DFT results

With PBE, we obtain for a 2D form of NbSn<sub>2</sub>SSe<sub>5</sub> (+2% biaxial strain in its plane) an average distance from each atom to its closest neighbor of 2.621 Å, a height difference Δz between the highest and lowest atoms of 3.323 Å, a minimum first-shell distance around S of 2.618 Å and a maximum first-shell bond length around sulfur of 2.657 Å. With rSCAN, we obtain for Sn<sub>3</sub>Se<sub>2</sub>Te (P-3m1) (remark: doubtful) an elastic stiffness constant C<sub>44</sub> of 47.53 GPa, a VRH Poisson's ratio of 0.240, a longitudinal sound velocity v<sub>l</sub> (polycrystalline) of 3.870 km/s, a polycrystalline transverse sound velocity of 2.263 km/s and an elastic Debye temperature θ<sub>D</sub> of 243.8 K. Calculations on a 2D form of GeSb<sub>2</sub>Se<sub>2</sub>Te<sub>2</sub> with r2SCAN yield a computed E<sub>g</sub> (direct) of 0.649 eV. With LDA, we obtain for Mn<sub>3</sub>NiN (manganese nickel nitride) (Pm-3m) a unit-cell edge length a of 3.627 Å, a crystallographic density D<sub>x</sub> of 8.268 g/cc and an average distance from each atom to its closest neighbor of 1.964 Å. With PET-OMat-S (machine-learned potential), we obtain for iron nickel selenide (Fe<sub>3</sub>Ni<sub>3</sub>Se<sub>4</sub>) (Cm) (remark: without LO-TO splitting) a highest optical phonon frequency at Γ of 254 cm-1. Calculations on Zn<sub>2</sub>SnSiO<sub>6</sub> (R3) with PBEsol+U yield an average volume per atom of 10 A^3/atom. Calculations on fcc elemental tin with PET-OMat-S (machine-learned potential) yield a Voigt–Reuss–Hill shear modulus of 7.53 GPa, a Hill-averaged Young's modulus of 21.45 GPa, an elastic stiffness constant C<sub>11</sub> of 51.77 GPa, an elastic stiffness constant C<sub>12</sub> of 44.04 GPa and an elastic stiffness constant C<sub>44</sub> of 11.76 GPa. In experiments on Sn (I41/amd), the Young's modulus is 50 GPa. In experiments on Sn (body-centred tetragonal, I41/amd), the shear modulus is 19 GPa. With LDA, we obtain for bronze-phase titanium(IV) oxide (+3% biaxial strain in the (001) plane) an average volume per atom of 12 A^3/atom. As measured, unstrained TiO2 (P42/mnm) has a volume of 10.39 Å³/atom (diffraction). Calculations on BaS (barium monosulfide) (P6<sub>3</sub>/mmc) (started as NiAs type) with PBEsol yield a min. optical phonon freq. at Γ (imag. as negative) of 49.43 cm-1, an average high-frequency dielectric constant of 5.025, a directionally averaged long-wavelength refractive index of 2.242 and an optical anisotropy Δn (n<sub>e</sub> − n<sub>o</sub>) of 0.037. Experiment gives BaS (Fm-3m) a refractive index of 2.16 (at 590 nm). Experiment gives BaS (rock-salt, Fm-3m) an electronic permittivity of 4.64. With PET-OMat-S (machine-learned potential), we obtain for the Fe-Co-Pd-Ni compound Fe<sub>2</sub>Co<sub>2</sub>Pd<sub>3</sub>Ni (P2/m) an E<sub>f</sub> of 0.0 eV/atom. With LDA, we obtain for Au<sub>4</sub>PbSiP<sub>2</sub>Sb<sub>2</sub> (Amm2) (remark: doubtful: it includes the strain energy of another functional's geometry) an E<sub>f</sub> of 0.2 eV/atom. Calculations on ZrNbCN (P4mm) (-3% biaxial strain in the (001) plane) with PBE yield an electronic DOS in a window of about ±0.4 eV centered on the Fermi energy of 0.355 states/eV per atom and an avg. in-plane stress (+ = tension) of -22.43 GPa. With PBEsol, we obtain for the La-Mn-Zn compound LaMnZn<sub>2</sub> (P4/mmm) (-3% uniaxial strain along [100]) a cell length c of 7.173 Å, a crystallographic density D<sub>x</sub> of 7.388 g/cc, an average distance from each atom to its closest neighbor of 2.735 Å, a minimum first-shell distance around La of 3.101 Å, a maximum first-shell bond length around lanthanum of 3.586 Å and an average strain perpendicular to the loading direction of 1.332 %. Calculations on LaAlPAs (P3m1) with GW (G0W0@PBE) yield a computed energy band gap of 0.6 eV. With MACE-MPA-0 (machine-learned potential), we obtain for Ga5N2P3 (Imm2) an E<sub>f</sub> of -0.3 eV/atom. Calculations on TiN (titanium(III) nitride) with revPBE yield an electronic DOS in a window of about ±0.2 eV centered on the Fermi energy of 0.433 states/eV per atom and an average Fermi velocity of 6.932 10⁵ m/s.